First-principles data

With LDA, we obtain for Al8Cr4Dy (space group I4/mmm, tetragonal) a shear modulus of elasticity of 88 GPa and a Young's modulus of elasticity of 218 GPa.
With r2SCAN+U, we obtain for CaLaGaTiO6 (space group Pc) a shear modulus of elasticity of 96 GPa and a Young's modulus of elasticity of 247 GPa.
Calculations on hafnium lead carbide MAX phase (0001) with r2SCAN (remark: on the Hf side of (0001), next to Hf) yield a DFT-r2SCAN reaction barrier for H2O dissociation from the adsorbed molecular precursor of 0.21 eV, a r2SCAN dissociative adsorption energy of H2O (adjacent fragments) of -4.50 eV and a H2O dissociation TS energy (r2SCAN) of -0.668 eV.
With r2SCAN, we obtain for Ag2HfO3 (space group C2/m) a crystallographic density Dx of 8.16 g/cm^3 and an E_coh of 5.37 eV per atom.
Calculations on Ca2AsO3N (space group Pnma, orthorhombic) with HSE06 yield a calculated direct band gap of 4.33 eV and a calculated band gap in the presence of spin-orbit coupling of 4.33 eV.
Calculations on Mo4Lu2O15 (space group P21/c, monoclinic) with r2SCAN+U yield a relative volume change on filling with lithium of -3.5 %, a mean lithium intercalation potential of 2.05 V, an energy above competing phases after full Li insertion of 94 meV per atom, a number of Li atoms inserted per formula unit of 2 and a mean binding energy of lithium atoms in the host's interstices of 2.05 eV.
With r2SCAN, we obtain for the (0001) surface of YCuAl2 (space group R-3m) (remark: on (0001), nearest to Cu and Y) a r2SCAN dissociative adsorption energy of CH4 (adjacent fragments) of -0.28 eV.
Calculations on VSe2I2 (021) (space group C2/m, monoclinic) with r2SCAN+rVV10 yield a surface formation energy of 0.19 J/m2.
With r2SCAN+rVV10, we obtain for MnTi4S8 (space group P-3m1) (remark: the magnetic order is undecided) a magnetization M of 0.24 μ_B/atom.
Calculations on AlHf3C (010) (space group Cmcm, orthorhombic) with r2SCAN yield a hydrogen adsorption energy calculated with the r²SCAN functional of -0.661 eV.
With r2SCANh, we obtain for Ga3O7As (space group R3m, rhombohedral) (spin polarization neglected) a mean atomic volume of 11.4 A^3/atom.
With r2SCAN+U, we obtain for Rh15CoNi8O32 (space group Cm, monoclinic) (remark: the magnetic order is undecided) a magnetization M of 0.00 μ_B/atom.
Calculations on Mo2Rb3Cl9 (space group P63/mmc, hexagonal) with r2SCAN+U+rVV10 yield a maximum local magnetic moment of 2.03 Bohr magnetons, a magnetization of 0.00 T and a min(E_non-FM) − EFM of -60 meV per magnetic atom.
With r2SCANh, we obtain for ordered ZnGe0.5Si0.5P2 (space group I-4, tetragonal) a calculated direct band gap of 2.11 eV, a calculated band gap in the presence of spin-orbit coupling of 1.90 eV, a crystallographic density Dx of 3.81 g/cm^3 and an E_compound − E_competing phases of 0 meV per atom.
Calculations on AuBiS2 (space group P21/m, monoclinic) with r2SCAN+rVV10 yield a mean atomic volume of 28.2 A^3/atom.
With r2SCAN, we obtain for ordered ZnTe0.875S0.125 (space group F-43m, cubic) a crystallographic density Dx of 5.49 g/cm^3, an E_compound − E_competing phases of 30 meV per atom and an E_coh of 2.50 eV per atom.
With an optimally tuned hybrid (PBE-based), we obtain for BaSc2Si3O10 (space group P21/m) a short-range HFX fraction αSR (tuned) of 33.2 % and a position variance ⟨r²⟩ − ⟨r⟩² of the tuning Wannier function of 0.93 Å².
With r2SCANh, we obtain for TiCaTeO6 (space group P312, trigonal) a calculated band gap of 4.07 eV.
With r2SCAN+rVV10, we obtain for the (010) surface of CoIn3Al8Sb12 (space group P1) a surface formation energy of 0.79 J/m2.
Calculations on Ga2Fe2Se5 (space group C2/m, monoclinic) with r2SCAN+rVV10 yield an exfoliation energy of 16.7 meV/Å^2 and a non-dispersion part of the exfoliation energy of 2.9 meV/Å^2.
Calculations on Y5Ru2O12 (space group C2/m) with r2SCAN yield a crystallographic density Dx of 5.60 g/cm^3, an E_compound − E_competing phases of -27 meV per atom and an E_coh of 6.55 eV per atom.
Calculations on CdC6H6O6N2·5H2O (space group C2/c, monoclinic) with r2SCAN+rVV10 yield a self-trapped electron level depth of 2.20 eV and an energy gain on self-trapping of an excess electron of 0.98 eV.
With r2SCAN, we obtain for HfAs (010) (space group Cmcm, orthorhombic) (remark: on (010), next to Hf) a DFT-r2SCAN reaction barrier for CO dissociation from the adsorbed molecular precursor of 0.22 eV and a r2SCAN dissociative adsorption energy of CO (adjacent fragments) of -4.60 eV.
With r2SCAN, we obtain for metamunirite (sodium metavanadate) a magnetization M of 0.00 μ_B/atom.
With QSGW, we obtain for SbO5P (space group C2/c, monoclinic) a calculated band gap of 7.39 eV.
With r2SCAN, we obtain for SnAl2La2 (space group P4/mbm, tetragonal) a magnetization M of 0.00 μ_B/atom.
Calculations on MgZrO3 (magnesium zirconate) (space group R3c, rhombohedral) with r2SCAN+rVV10 yield a bulk elastic modulus of 163 GPa.
With r2SCAN, we obtain for M'-yttrium tantalate (space group P2/c, monoclinic) a shear modulus of elasticity of 76 GPa and a Young's modulus of elasticity of 197 GPa. In experiments on YTaO4 (P2/c), the Young's modulus is 182 GPa (film, nanoindentation).
Calculations on monazite-type yttrium phosphate with r2SCAN yield a mean atomic volume of 11.3 A^3/atom. Measurements on YPO4 (I41/amd) find a volume of 11.94 Å³/atom (diffraction).
With r2SCAN, we obtain for Ga24Zn24PO24N23 (space group Cm, monoclinic) an enthalpy of formation of -1.06 eV per atom.
Calculations on GaLaBaO4 (space group P212121, orthorhombic) with HSE06 yield a mean atomic volume of 15.3 A^3/atom. Measurements on it find a volume of 15.42 Å³/atom (diffraction).
Calculations on Sc2Tc2C3 (space group C2/m) with r2SCAN yield an enthalpy of formation of -0.53 eV per atom.